LiPd6Te [I4/mmm]
functional: r2SCAN meta-GGA
G: 39 GPa
Young modulus: 107 GPa

orthorhombic MnFeP [Pnma]
functional: r²SCAN+DMFT at 600 K with no U on the anions and a fixed double counting
DMFT-calculated visible light transmission (VLT) through a 10 nm metal layer: 26 %
energy gap of the paramagnetic phase in the DMFT optical-response calculation: 0.0 eV
conductivity spectral weight from 0 to 0.5 eV in DMFT, normalised to its band-theory value: 119 %
absorption coefficient at a wavelength of 5000 nm from dynamical mean-field theory: 20.7 per μm
R(5000 nm) from DMFT: 78 %
DMFT solar absorptance of a flat surface: 45.4 %

InSn4Te5 [R-3m]
functional: r²SCAN+rVV10
mean atomic volume: 31.2 Å³ per atom

Li4Zn3Ga [P-4m2]
functional: r2SCAN meta-GGA
bulk modulus K: 49 GPa

KHoO2 [R-3m]
functional: r²SCAN+rVV10
mass density: 6.29 g/cc
energy above the convex hull of competing phases: -164 meV atom⁻¹
experiment: density 6.11 g/cm³ (α-NaFeO2 type, powder, directly measured, not X-ray density)

Na2CdSnS4 [I-4]
functional: HSE06 hybrid DFT
formation energy per atom: -0.90 eV/atom

MoCr3 [Cmcm], (131)-oriented surface
functional: r2SCAN meta-GGA
surface formation energy: 2.95 J m⁻²

PbLa2Te4 [C2/m]
functional: HSE06 hybrid DFT
calculated Eg (direct): 1.84 eV

cadmium orthogermanate [R-3]
functional: harmonic phonons in HSE06 (as a correction to r²SCAN's)
remark: relaxed again to a volume 11% larger than its try's
HSE06 mean phonon frequency ⟨ω⟩: 331 1/cm
HSE06 zero-point energy: 61.6 meV atom⁻¹
HSE06 frequency of the lowest cell-doubling zone-boundary mode (imaginary modes shown as negative): 23 1/cm
HSE06 maximum phonon frequency ω_max: 805 1/cm
rms vibrational amplitude of oxygen along a single axis at 0 K with the HSE06 hybrid functional: 0.0646 Å
HSE06-calculated mean force constant of the oxygen sublattice: 241 N/m

ZnGa4Sb4Te [R3m]
functional: r²SCAN+rVV10
bulk modulus K: 55 GPa

titanium diarsenide [Pnnm]
functional: isotropic Eliashberg theory in r²SCAN
superconducting critical temperature Tc (isotropic Migdal–Eliashberg, r2SCAN): 0.0 K

ordered AlTe0.5Se0.5 [P-6m2]
functional: ensemble Monte Carlo (on r²SCAN's valleys corrected by HSE06)
longitudinal electron mobility (∥ E, Monte Carlo): 77 cm²/(V s)
average electron energy at 20 kV/cm: 0.040 eV
average electron velocity over the first 50 nm at 20 kV/cm: 0.14 10⁷ cm/s
drift velocity of electrons in an electric field of 20 kV/cm: 0.142 10⁷ cm/s

MgZn4Te5 [I-4], (130) surface
functional: r²SCAN+rVV10
surface formation energy: 0.51 J m⁻²

ZrSnS3 [Pnma]
functional: G0W0 with spin-orbit coupling
calculated energy band gap: 1.53 eV
experiment: band gap 1.16 eV (powder, optical measurement)

In2BiTe [R-3m]
functional: r²SCAN+rVV10
G: 21 GPa
Young modulus: 55 GPa

Zn3In2Te6 [R3]
functional: Boltzmann equation in r²SCAN+U
coherence fraction κC/κL at 300 K (r2SCAN+U, BTE): 2.30 %
ratio of maximum to minimum directional lattice thermal conductivity at 300 K from the Boltzmann transport equation with r2SCAN+U: 1.01
r2SCAN+U BTE phonon thermal conductivity κph in the direction of poorest heat conduction at 300 K: 3.02 W/m·K
average phonon linewidth-to-frequency ratio at 300 K from the Boltzmann transport equation with r2SCAN+U: 1.56 %
isotropically averaged lattice contribution to the thermal conductivity at 300 K (DFT+U, r2SCAN functional): 3.00 W/m·K

Ag2CuAsS4 [I-4]
functional: r2SCAN meta-GGA
mass density: 4.77 g/cc
energy above the convex hull of competing phases: 13 meV atom⁻¹
cohesion energy: 3.23 eV/atom

Zr3S4 [Cmmm]
functional: r2SCAN meta-GGA
formation energy per atom: -1.81 eV/atom

Cu2ZnSiTe2S2 [Fmm2], temperature: 300
functional: HSE06 hybrid DFT
κL along c at 300 K (HSE06, phonon BTE): 3.67 W/m·K

K3Tl4Te4 [Immm]
functional: GGA-PBEsol
mean atomic volume: 36.0 Å³ per atom

La5SbTe4 [I4/mmm], (112)-oriented surface
functional: r²SCAN+rVV10
surface formation energy: 0.73 J m⁻²

Ca3Al2O6 [P1]
functional: DD-RSH-CAM
calculated energy by which the lowest direct gap exceeds the band gap with the DD-RSH-CAM functional: 0.34 eV

strontium zirconium trioxide [Pnma]
functional: PBE0
mean atomic volume: 13.8 Å³ per atom
experiment: volume 13.79 Å³/atom (diffraction)

spinel Y2CdS4
functional: r2SCAN meta-GGA
formation energy per atom: -1.95 eV/atom